* ScTiNi$_4$Al$_2$ in P4/mmm, tetragonal: r²SCAN 300 K lattice-scattering resistivity in the basal plane 27.59 micro-ohm cm, c-axis ρ$_e$-ph at room temperature 25.29 micro-ohm cm, dimensionless electron–phonon coupling λ$_{el}$-ph 0.446, electron mean free path at room temperature 4.494 nm
* RbMg$_4$As$_3$ in P4/mmm, tetragonal, lattice parameters set to RbMg$_4$Sb$_3$ values: TASK calculated minimum direct energy gap 2.739 eV
* YAgSe2 in C2/m: PBEsol calculated energy gap 1.45 eV
* half-Heusler HfPtGe: PBEsol lowest optical phonon frequency at Γ (imaginary shown as negative) 173.0 1/cm, average high-frequency dielectric constant 16.85, mean phonon thermal conductivity κ$_{ph}$ at a temperature of 300 K 18.60 W m-1 K-1, mean phonon thermal conductivity κ$_{ph}$ at room temperature, excluding phonon-isotope scattering 19.15 W m-1 K-1, mean long-wavelength refractive index 4.105, birefringence Δn (n$_e$ − n$_o$) 0.000
* CuGaTeSe in Cc, monoclinic: PET-OMAD-S (machine-learned potential) volume 24.1 A^3/atom
* Zr$_2$N$_2$Te in P6$_3$/mmc, hexagonal: SevenNet-0 (machine-learned potential) elastic constant C$_{44}$ 44.74 GPa, Poisson's ratio from the Hill-averaged bulk and shear moduli 0.364, longitudinal acoustic velocity (polycrystalline average) 5.147 km/s, transverse sound velocity v$_t$ of the polycrystalline aggregate 2.381 km/s, θ$_D$ from the mean sound velocity 310.9 K
* Ca2Ag3In in Cm: HSE12s calculated energy gap 0.00 eV
* GdVO$_4$ in P4/nbm, tetragonal: PBEsol largest on-site spin moment 6.885 μB
* ordered Sn$_{0.25}$Si$_{0.375}$Ge$_{0.375}$ in Pm, monoclinic, ε_[001] = +2%, uniaxial: HSE06 calculated energy gap 0.39 eV
* L12 Pt$_3$Ni, strained +2.25% in shear between [110] and [001]: MEAM (force field) lowest optical phonon frequency at Γ (imaginary shown as negative) 123.1 1/cm
* NbRuAs in F$\bar{4}$3m, cubic: r²SCAN elastic constant C$_{44}$ 84.28 GPa, Poisson's ratio from the Hill-averaged bulk and shear moduli 0.335, longitudinal acoustic velocity (polycrystalline average) 5.893 km/s, transverse sound velocity v$_t$ of the polycrystalline aggregate 2.936 km/s, θ$_D$ from the mean sound velocity 378.2 K
* Zn$_4$SbPN$_6$ in Cm, monoclinic: PBEsol volume 11.6 A^3/atom
* Ti$_3$MoSi$_2$Ge$_2$ in Pmm2, orthorhombic: HSE06 density of electronic states g(E) within roughly 0.2 eV on either side of the Fermi level 0.372 states/eV per atom
* VMnIrNi in Pmmm, orthorhombic, ε_[100] = -2%, uniaxial: PBEsol+SOC (remark: doubtful) net magnetization 0.43 μB/atom
* Mg$_2$CdZn$_3$Te$_6$ in P3m1, trigonal, +1.6% biaxial strain parallel to (0001): PBEsol (remark: without LO-TO splitting) top zone-centre optical mode 279 1/cm
* Pd5AlGe in P4/mmm, on the lattice of Pd5SnGe: r²SCAN 300 K lattice-scattering resistivity in the basal plane 14.64 micro-ohm cm, c-axis ρ$_e$-ph at room temperature 12.29 micro-ohm cm, dimensionless electron–phonon coupling λ$_{el}$-ph 0.305, electron mean free path at room temperature 11.82 nm
* CaMg$_2$Ag$_4$ in I4/mmm, tetragonal: PET-OMAD-S (machine-learned potential) (remark: without LO-TO splitting) top zone-centre optical mode 367 1/cm
* indium gallium aluminum nitride (InGaAl2N4) in P-42m, No. 111, +1% equibiaxial strain in (001): r²SCAN calculated energy gap 2.35 eV
* zinc blende ZnSe, ε_[001] = -3%, uniaxial: Stillinger-Weber (force field) volume 22.5 A^3/atom; vs measured: unstrained ZnSe (F-43m): volume 22.55 Å³/atom (diffraction)
* Ca$_2$Cu$_2$Sn in Cmmm, orthorhombic: r²SCAN (remark: doubtful: it relaxed to a cell whose proportions differ from the given one's by over 8%) lowest optical phonon frequency at Γ (imaginary shown as negative) 92.57 1/cm
* SrCaLa$_4$In$_2$N$_2$ in I4/mmm, tetragonal, +3.6% axial strain along [110] at fixed cross-section: r²SCAN mean nearest-neighbor separation 2.776 Å, shortest Ca–X distance (X in the first shell) 2.481 Å, d$_{max}$ from Ca to its first coordination shell 2.481 Å
* Rb$_2$H$_2$Se in C2/c, monoclinic, lattice parameters set to Rb$_2$H$_2$Te values: r²SCAN (remark: without LO-TO splitting) top zone-centre optical mode 4302 1/cm
* tetragonal scheelite BiVO$_4$, under biaxial strain of +3% in the (110) plane, other dimensions fixed: r²SCAN (remark: without LO-TO splitting) top zone-centre optical mode 855 1/cm; vs measured: unstrained BiVO4 (monoclinic scheelite (clinobisvanite), C2/c): highest zone-centre phonon 826 cm⁻¹ (powder, Raman spectroscopy)
* wurtzite CdSe in P6$_3$mc, hexagonal, -1% biaxial strain parallel to (10$\bar{1}$0): PBEsol calculated minimum direct energy gap 0.535 eV; vs measured: unstrained CdSe (P63mc): band gap 1.8 eV (0 K)